DFT results

We ran DFT-PBE on the (100) surface of rock-salt GeTe (Fm-3m) (18.0 Å film) (remark: doubtful: the cells may differ in a second way, such as a distortion that only some of them made, so their differences needn't come from the stated change) and found that its calculated electronic band gap is 0.45 eV. In the lab, bulk GeTe (R3m) shows an optical gap of 0.8 eV (crystalline, approximate absorption edge, probably Burstein-shifted above the true gap).
When M-type yttrium tantalate is calculated with DFT-PBE, the average volume per atom is 12.6 Å³ per atom. Experimentally, YTaO4 (P2/c) has a volume of 12.22 Å³/atom (diffraction).
When ordered Ba$_{0.5}$Sr$_{0.5}$Hf$_{0.25}$Zr$_{0.75}$O$_{3}$ (P$\bar{1}$) is calculated with DFT-PBE, the electron effective mass m* is 0.60 m_0.
When the (100) surface of ScIn2N3 (Cmc21) (5.3 Å film) is calculated with DFT (r2SCAN), the ionisation energy is 5.27 eV.
We ran PET-OMat-S (machine-learned potential) on SiC$_{3}$ (Imm2) and found that its K$_{0}$ is 254 GPa.
We ran DFT-PBE on GeO$_{2}$ (germanium dioxide) (I4$_{1}$/amd) and found that its average volume per atom is 11.1 Å³ per atom. Experiment gives GeO2 (P42/mnm) a volume of 9.20 Å³/atom (diffraction).
When the neutral H interstitial in TaNb$_{2}$Al$_{9}$ (Immm) (36-atom cell) is calculated with DFT (LDA) (remark: doubtful: the average over energy may be far from the value at the Fermi level itself, and can even change the other way), the electronic density of states near the Fermi level (within about 0.4 eV) is 0.183 states/eV per atom.
We ran rev-vdW-DF2 on Tl substituting for Cd in PbCdSSe (P3m1) (1 in 9) (remark: doubtful) and found that its substitutional energy is 0.77 eV.
When Hf3TiS8 (P-3m1) is calculated with rev-vdW-DF2, the ΔH$_{f}$ is -1.74 eV atom⁻¹.
When the (11-20) surface of PtSb2 (P-3m1) (3.9 Å film) is calculated with DFT-PBEsol, the electronic density of states near the Fermi level (within about 0.2 eV) is 0.344 states/eV per atom.
We ran WC on the K$_{2}$Au$_{2}$GeSe$_{4}$(010) surface (Fddd) (14.0 Å film) and found that its ionisation energy is 5.01 eV.
When the Sb$_{2}$BiBrI$_{2}$(100) surface (P2$_{1}$) (8.7 Å film) is calculated with HSE06@PBE, the calculated electronic band gap is 1.82 eV.
When the Si$_{5}$C$_{3}$Ge$_{2}$(100) surface (C2) (15.3 Å film) is calculated with HSE06@PBE, the calculated electronic band gap is 0.87 eV.
We ran PBE+D3 on InGaSe2 (R3m) (remark: doubtful: it includes the strain energy of another functional's geometry) and found that its ΔH$_{f}$ is -0.54 eV atom⁻¹.
We ran DFT-PBEsol on the Y$_{2}$In(11$\bar{2}$0) surface (P6$_{3}$/mmc) (5.3 Å film) and found that its E$_{vac}$ − E$_{F}$ is 3.32 eV.
When the ordered Mg$_{0.75}$Zn$_{0.25}$O(11$\bar{2}$0) surface (R$\bar{3}$m) (6.0 Å film) is calculated with DFT-PBEsol, the ionisation energy is 4.83 eV.
We ran DFT-PBEsol on a N-for-C substitution (site 2 of 5) in 15R-silicon carbide (R3m) (1 in 20) and found that its substitutional energy is -0.43 eV.
When a neutral Ga-on-Se antisite (site 2 of 2) in ordered GaSe$_{0.5}$S$_{0.5}$ (P3m1) (32-atom cell, from the pure elements) is calculated with PBE+D3 (remark: doubtful: it includes the strain energy of another functional's geometry), the formation enthalpy is 3.09 eV.
We ran DFT-PBEsol on the Fe$_{4}$Co(100) surface (C2/m) (10.4 Å film) (remark: doubtful) and found that its mean nearest-neighbour distance is 2.342 angstrom, its extent of the slab's atomic coordinates along the surface normal is 9.473 angstrom and its shortest nearest-neighbor distance is 2.297 angstrom.
We ran DFT (LDA) on a thin film exposing the (10$\bar{1}$0) face of Ru (ruthenium) (about 9 Å thick) and found that its lattice parameter along the a axis is 2.676 angstrom, its cell parameter along the b axis is 4.220 angstrom, its mean nearest-neighbour distance is 2.584 angstrom and its geometric thickness (center to center of the outermost atoms) is 7.505 angstrom.
We ran DFT-PBEsol on Cl substituting for Te in PdTe2 (P-3m1) (under +0.8% of biaxial strain in the (0001) plane, 1 in 18) and found that its electronic density of states near the Fermi level (within about 0.4 eV) is 0.453 states/eV per atom.
When Ni$_{3}$In$_{2}$Bi$_{2}$ (C2/m) is calculated with MACE-MPA-0 (machine-learned potential), the lowest zone-centre optic mode frequency (negative when imaginary) is 53.52 cm-1.
We ran DFT-PBEsol on a sheet of Mo4Se4TeS3 (remark: doubtful) and found that its EA is 5.23 eV.
We ran DFT-PBE on a two-dimensional (2D) nanosheet of AlBN$_{2}$ (remark: doubtful: the cell and its end members may not have kept one structure) and found that its ΔE$_{mix}$ vs. isostructural 2D BN and 2D AlN is 291.8 meV/atom.